First-principles data

rhombohedral MgZnO<sub>2</sub> (R3m), pressurized to 4 GPa; HSE06; calculated direct gap E<sub>g</sub>,dir: 3.350 eV; vs expt.: MgZnO2 (alloy, P63mc): band gap = 4.5 eV (film)
hexagonal molybdenum phosphide (P-6m2), uniaxial [1-100] strain of +2.4%; PBEsol (remark: without LO-TO splitting); highest optical phonon frequency at Γ: 408 cm-1; vs expt.: unstrained MoP (P-6m2): highest zone-centre phonon = 409 cm⁻¹ (single crystal, Raman at room temperature)
cubic CaMg<sub>3</sub>Si<sub>2</sub> (Pn-3m); PBEsol; B<sub>0</sub>: 49 GPa
Pd2AuZn3 (P4/mmm), at 5 GPa; HISS; average DOS within approximately ±0.2 eV of the Fermi level: 0.190 states/eV per atom
tetragonal SrTi<sub>2</sub>Ir<sub>3</sub> (P4/mmm); r2SCAN; average DOS within approximately ±0.2 eV of the Fermi level: 0.558 states/eV per atom
tetragonal Sn<sub>3</sub>Si<sub>7</sub> (I-4m2), pressurized to 0.5 GPa; HISS (remark: doubtful); calculated direct gap E<sub>g</sub>,dir: 0.254 eV
MgCd3S4 (P-43m); HSE06; calculated E<sub>gap</sub>: 2.70 eV
rhombohedral Mg<sub>2</sub>IrCu<sub>3</sub> (R-3m); HISS; calculated E<sub>gap</sub>: 0.00 eV